DFT results

Compound & Space group & System & Theory & Remark & Result & measured \\
\hline
tetragonal barium monoxide & P4/nmm & - & optB88-vdW & - & volume 20.6 Å³ per atom & - \\
orthorhombic osmium iron boride OsFe3B8 & Amm2 & same cell size and shape as OsRu3B8 & DFT (PBE) & - & density of states within about 0.4 eV of the Fermi level 0.377 states/eV per atom & - \\
monoclinic copper cadmium tin oxide Cu2CdSnO4 & C2/m & (001) biaxial strain, ε = -1.5% & DFT (PBE) & - & longest distance from Cu to its first shell of neighbours 1.858 Å; strain normal to the (001) plane 1.595 % & - \\
HfZrO4 & Pmmn & - & DFT (LDA) & - & lattice constant a 3.545 Å; lattice constant b 3.545 Å; lattice constant c 10.19 Å; density 8.657 g/cm³; mean distance to the nearest neighbour 2.063 Å; shortest distance from Zr to its first shell of neighbours 2.069 Å & - \\
cubic yttrium aluminum phosphide Y3AlP4 & Pm-3m & - & MS2 & - & density of states within about 0.2 eV of the Fermi level 0.128 states/eV per atom & - \\
rhombohedral indium scandium oxide InScO3 & R32 & - & MACE-MPA-0+D3(BJ) (machine-learned potential) & - & formation energy -2.76 eV per atom & - \\
chalcopyrite ZnSnP2 & I-42d & +3% uniaxial strain along [001], other dimensions held & DFT (PBEsol) & - & mean distance to the nearest neighbour 2.427 Å; shortest distance from Sn to its first shell of neighbours 2.541 Å; longest distance from Sn to its first shell of neighbours 2.541 Å & - \\
hexagonal Cl2KPPb2 & P-6m2 & P = 8 GPa & PBE+D3(BJ) & without LO-TO splitting & highest zone-center phonon frequency 285 cm⁻¹ & - \\
tetragonal perovskite barium titanium oxide & - & -1% [100] uniaxial strain & hybrid DFT (HSE06) & - & calculated smallest direct gap 3.811 eV & unstrained BaTiO3 (P4mm): smallest direct gap = 3.05 eV (298 K, optical absorption) \\
orthorhombic boron nitride & Fmm2 & (010) biaxial strain, ε = -3.6% & GFN1-xTB (tight binding) & without LO-TO splitting & highest zone-center phonon frequency 1486 cm⁻¹ & unstrained BN (hexagonal, P63/mmc): highest zone-centre phonon = 1370 cm⁻¹ (Lorentz oscillator parameters from literature infrared data) \\
orthorhombic GeSi & Imm2 & - & hybrid DFT (HSE06) & - & calculated band gap 1.03 eV & Si0.5Ge0.5 (alloy, amorphous): optical gap = 1.45 eV (film, hydrogenated a-Si,Ge:H, about 50 at.% Ge, glow discharge, Tauc plot) \\
rhombohedral Ge4Si3 & R3m & (0001) biaxial strain, ε = -3.6% & GFN1-xTB (tight binding) & - & volume 22.2 Å³ per atom & - \\